At the PET-OMAD-S (machine-learned potential) level, NiCuAl in P3m1, no. 156 (+2.4% biaxial strain in the (10-10) plane) shows an energy relative to the unstrained cell of 10.05 meV/atom and a mean in-plane stress, positive in tension of 5.354 GPa.

According to EDIP (force field), 4H-SiC (+1.6% biaxial strain in the (11-20) plane) has a volume of 11 Å³/atom. Experimentally, unstrained SiC (R3m) has a volume of 10.33 Å³/atom (diffraction).

At the DFT (PBE) level, CaCo₂O₄ in C2/c, no. 15 (remark: not the ground state) shows a volume of 11 Å³/atom.

At the PET-OMAD-S (machine-learned potential) level, a two-dimensional (2D) nanosheet of ordered W₀.₅Mo₀.₅S₂ shows a mean in-plane Young's modulus of the sheet of 122.4 N/m.

According to PBE+D3(BJ), ordered Hg₃P₀.₅As₀.₅ in P6̄m2, no. 187 (at 1 GPa) has a change in volume of -1.880 %.

At the GFN1-xTB (tight binding) level, AlB₃N₄ in Imm2, no. 44 (remark: doubtful: it relaxed to a cell whose proportions differ from the given one's by over 8%) shows a theoretical band gap of 0.8 eV.

At the DFT (PBE) level, Pd₃Ni₃Sn₂ in Pmm2, no. 25 shows a density of states within about 0.2 eV of the Fermi level of 0.625 states/eV per atom.

At the DFT (PBE) level, cubic Ba2BiTaO6 in Fm-3m (+0.8% biaxial strain in the (001) plane) shows a theoretical smallest direct gap of 2.712 eV. Experiment gives Ba2BiTaO6 (R-3) a band gap of 3.2 eV (film, 40 nm, optical absorption).

At the optB88-vdW level, Cd₃Zn₃S₅Se in Cm, no. 8 (+0.5% biaxial strain in the (001) plane) shows a mean electron mass of 0.14 m_e.

At the PET-OMat-S (machine-learned potential) level, InFeO₃ in P6₃/mmc, no. 194 (-3% biaxial strain in the (0001) plane, other dimensions held) shows an energy relative to the unstrained cell of 30.26 meV/atom and a mean in-plane stress, positive in tension of -13.99 GPa.

At the rev-vdW-DF2 level, Zr₂Si in R3̄m, no. 166 shows a volume of 21 Å³/atom. As measured, Zr2Si (I4/mcm) has a volume of 19.39 Å³/atom (diffraction).

According to DFT (PBE), wurtzite SnC in P63mc (remark: without LO-TO splitting) has a top optical phonon of 614 cm-1.

At the DFT (PBE) level, Li₂AgAl in Fm3̄m, no. 225 (remark: without LO-TO splitting) shows a top optical phonon of 387 cm-1.

According to DFT (PBEsol), ZrTi₂PdSi₄ in Pm, no. 6 has a mean distance from the Pd site to its 6 nearest neighbours of 2.628 Å.

According to PET-OMat-S (machine-learned potential), zircon-type LuVO4 in I41/amd (+4.5% uniaxial strain along [001]) has a volume of 13 Å³/atom. In experiments on unstrained LuVO4 (I41/amd), the volume is 12.80 Å³/atom (298 K, diffraction).

According to PET-OMat-S (machine-learned potential), SnTiWTe₆ in Cm, no. 8 has a lowest optical phonon at the zone centre (negative if imaginary) of 40.29 cm⁻¹.

According to DFT (PBEsol), tetragonal ZrO₂ (+1% uniaxial strain along [110]) has an energy relative to the unstrained cell of 1.354 meV/atom and a uniaxial stress, positive in tension of 4.206 GPa.

According to DFT (PBEsol), NaPt2S3 in R-3m has a mean electron mass of 0.41 m_e.

At the DFT (PBEsol) level, PtGaAl in R3̄m, no. 166 shows a density of 9.360 g/cm³, a mean distance to the nearest neighbour of 2.544 Å, a lattice constant a of 4.183 Å, a lattice constant c of 20.49 Å and a mean distance from the Pt site to its 8 nearest neighbours of 2.562 Å.

At the SevenNet-0 (machine-learned potential) level, HfMoNi in Imma, no. 74 (remark: without LO-TO splitting) shows a top optical phonon of 274 cm-1.

According to AM05, ScAlGa₂O₆ in R3, no. 146 has a hole mass (harmonic mean over directions) of 2.101 m_e.

According to PBE+D3(BJ), 2H-SnS₂ (-2.4% biaxial strain in the (0001) plane) has a volume of 22 Å³/atom.

According to SevenNet-l3i5 (machine-learned potential), Mg₅Zn₂O₇ in I4/mmm, no. 139 has a shear modulus (Hill average) of 88.40 GPa, a Young's modulus (Hill average) of 221.9 GPa, an elastic constant C11 of 279.8 GPa, an elastic constant C12 of 70.68 GPa, an elastic constant C13 of 102.8 GPa and an elastic constant C33 of 248.0 GPa.

According to DFT (PBEsol), ScFe2BiO6 in R3 has a density of states within about 0.2 eV of the Fermi level of 0.508 states/eV per atom, a spin polarisation near the Fermi level of -99.71 % and a largest spin moment on one atom of 3.561 μB.

At the PW91 level, alpha-quartz SiO₂ in P3₂21, no. 154 (+3% uniaxial strain along [0001]) shows a mean electron mass of 0.51 m_e. In the lab, SiO2 (amorphous) shows an electron mass of 0.5 m_e (film, tunnelling effective mass, thermally grown thin oxide, Fowler-Nordheim tunnelling).

At the DFT (PBEsol) level, La₂RuAlO₆ in P4/mmm, no. 123 (at 12 GPa) shows a volume of 11 Å³/atom.

At the DFT (PBEsol) level, Co₃Mn in Pm3̄m, no. 221 (remark: doubtful) shows a density of states within about 0.2 eV of the Fermi level of 1.922 states/eV per atom and a mean Fermi velocity of 2.176 10⁵ m/s.

According to Stillinger-Weber (force field), ordered Cd₀.₅Hg₀.₅S in P4̄m2, no. 115 (-0.75% biaxial strain in the (001) plane) has a lowest optical phonon at the zone centre (negative if imaginary) of 102.8 cm⁻¹.

At the Stillinger-Weber (force field) level, ordered Cd₀.₇₅Hg₀.₂₅S in P3m1, no. 156 shows a volume of 25 Å³/atom.

At the DFT (PBEsol) level, FePt in Pm3̄m, no. 221 (remark: not the ground state) shows a volume of 14 Å³/atom. In the lab, FePt (P4/mmm) shows a volume of 13.80 Å³/atom (diffraction).

At the DFT (PBEsol) level, ZrNF in F4̄3m, no. 216 (-0.5% uniaxial strain along [001]) (remark: without LO-TO splitting) shows a top optical phonon of 530 cm-1.

According to DFT-LDA, ordered PTa₀.₅Nb₀.₅O₄ in I4̄m2, no. 119 has a density of 6.168 g/cm³, a mean distance to the nearest neighbour of 1.649 Å, a lattice constant a of 6.565 Å, a lattice constant c of 5.794 Å and a mean distance from the P site to its 4 nearest neighbours of 1.546 Å.